First-principles data

ordered Ga0.5ScAl0.5BN3 (space group Cm, No. 8), uniaxial [100] strain of -1% by PBE => E(ε) − E(0) 0.592 meV atom⁻¹, applied uniaxial stress (σ > 0 for tension) -1.725 GPa
CrSi2 (space group Fm-3m, No. 225) by HSEsol => total magnetic moment per atom 1.14 μB per atom
Al (space group Cmcm) by PET-OMAD-S (machine-learned potential) => volume per atom 17.3 Å³ per atom; vs expt.: Al (Fm-3m): volume = 16.60 Å³/atom (diffraction)
Al3P2As (space group P3m1, No. 156), under biaxial strain of +0.8% in the (0001) plane by PBE0@PBE => calculated minimum vertical band gap 3.735 eV
ordered Sn0.125Si0.875C (space group P3m1, No. 156), uniaxial [0001] strain of -2% by MACE-MPA-0+D3(BJ) (machine-learned potential) => volume per atom 10.9 Å³ per atom
NaNiOF2 (space group P-1, No. 2) by r2SCAN => maximum atom-resolved spin moment 1.960 μ_B
In3P2As (space group Pmm2), -2% biaxial strain in the (001) plane by PBE0 => calculated electronic band gap 1.68 eV
AuAg3 (space group Cmmm, No. 65), uniaxial [001] strain of +1.5% by PBE => d_max from Ag to its first coordination shell 2.951 Å, average Poisson strain -0.486 %
WMoO4 (space group Pnc2) by RPBE => density of states within about 0.4 eV of the Fermi energy 0.350 states/eV per atom
Ir11Ni (space group P-6m2) by PET-OMAD-S (machine-learned potential) (remark: without LO-TO splitting) => top zone-centre optical mode 259 cm-1
ordered Ba0.5Sr0.5SnS3 (space group Imm2, No. 44) by BLYP => formation energy -1.07 eV/atom
FeNbSe4 (space group P2/m, No. 10) by rev-vdW-DF2 => volume per atom 20.3 Å³ per atom
FeIrMn2 (space group Fm-3m, No. 225), uniaxial strain ∥ [001]: +1%, transverse dimensions constant by PBEsol => total magnetic moment per atom 1.76 μB per atom
HfZrSi2O8 (space group I-4m2), +4.5% biaxial strain in the (001) plane, other dimensions held by SevenNet-l3i5 (machine-learned potential) => E(ε) − E(0) 52.15 meV atom⁻¹, mean in-plane stress σ_∥ (positive = tensile) 14.38 GPa
LaIn3 (space group Pm-3m) by WC => volume per atom 26.2 Å³ per atom
LiAg3Ir2O6 (space group C2/m, No. 12) by HSE06 => maximum atom-resolved spin moment 0.604 μ_B